Calculated properties

When the (100) surface of BaAgIn6 (space group P4/mmm) is calculated with DFT-r2SCAN, the specific surface energy is 0.60 J/m^2.
Measurements on Cr2WO6 (P42/mnm) find a volume of 10.35 Å³/atom (diffraction). We ran r²SCANh on inverse trirutile Cr$_{2}$WO$_{6}$ (space group #136) and found that its volume per atom is 10.3 Å3/atom.
When Zr$_{5}$Cd$_{3}$ (space group #123) is calculated with DFT-r2SCAN, the bulk modulus is 89 GPa.
We ran DFT-r2SCAN on SbTe2 (space group P-3m1) and found that its rms Fermi velocity is 10.58 10⁵ m/s, its ħω_p,a is 6.94 eV, its ω$_{p}$ (E ∥ b) is 6.94 eV, its unscreened plasma frequency along c is 8.13 eV and its average in-plane plasma frequency (r2SCAN) is 6.94 eV.